Computed values

Task: estimate the SCAN result for LaVO4 (P21/c).
Answer: lattice constant a 6.709 Å, lattice constant b 7.272 Å, lattice constant c 8.374 Å and cell angle β 125.70 degrees
As measured, LaVO4 (P21/c) has b = 7.276, c = 6.724 Å (monoclinic monazite, 300 K, P21/n setting, powder XRD, on the paper's own axes).

Q: What does r²SCANh give for montebrasite (LiAl(PO₄)(OH)) (remark: of the electrons alone, at long wavelengths)?
A: The refractive index is 1.61 and the birefringence is 0.0283.
In the lab, LiAl(PO4)(OH) (P-1) shows a refractive index of 1.623 (montebrasite, at 589 nm, middle principal value).

Task: estimate the SCAN result for perovskite YTiO₃ (Pnma) (remark: without LO-TO splitting).
Answer: top optical phonon 617 cm⁻¹
In the lab, YTiO3 (Pnma) shows a highest zone-centre phonon of 650 cm⁻¹ (single crystal, 80 K, polarized Raman scattering).

Task: estimate the RPBE result for cubic barium zirconium oxide (remark: of the electrons alone, at long wavelengths).
Answer: refractive index 2.20 and birefringence 0.000

Q: What does r²SCAN+U give for inverse spinel ferrosoferric oxide?
A: The volume is 10.7 Å³ per atom.
Measurements on Fe3O4 (Fd-3m) find a volume of 10.56 Å³/atom (diffraction).

Task: estimate the revPBE+D3 result for half-Heusler GdPdBi.
Answer: bulk modulus 87 GPa

Q: What does DFT (PBE) give for CdCl2-type manganese dichloride?
A: The volume is 26.7 Å³ per atom.

Q: What does AM05 give for vanadium trichloride (R-3) (remark: it relaxed far from the starting structure)?
A: The spin moment of V is 1.72 μB.

Task: estimate the MS2 result for In₂BP₃O₁₂ (P6₃/m).
Answer: energy of formation -2.14 eV per atom

Q: What does revTPSS give for Pb3Bi2S6 (Cmcm)?
A: The bulk modulus is 52 GPa.

Q: What does HISS give for nickel monoxide (Fm-3m) (r2SCAN+U relaxed structure)?
A: The computed band gap is 5.66 eV.
In the lab, it shows a band gap of 4.2 eV (rocksalt).

Q: What does QSGW give for K2NiF4-type Ba₂ZrS₄ (based on the r²SCAN-rVV10 crystal structure)?
A: The computed least direct gap is 2.27 eV.

Task: estimate the r²SCAN+rVV10 result for strontium magnesium tetrafluoride (P2₁).
Answer: lattice constant a 7.411 Å, lattice constant b 16.837 Å, lattice constant c 7.772 Å and cell angle β 105.05 degrees

Task: estimate the PBE0 result for FeGe2 (I4/mcm).
Answer: lattice constant a 5.982 Å and lattice constant c 4.949 Å
Measurements on FeGe2 (I4/mcm) find a = 5.908, c = 4.955 Å (295 K).

Task: estimate the revPBE result for L10 platinum manganese.
Answer: spin moment of Mn 3.77 μB
In experiments on MnPt (P4/mmm), the ordered moment is 4.3 μB (tetragonal, for Mn, 290 K).

Q: What does LAK give for iseite (Mn₂Mo₃O₈)?
A: The net moment is 0.00 μB per atom.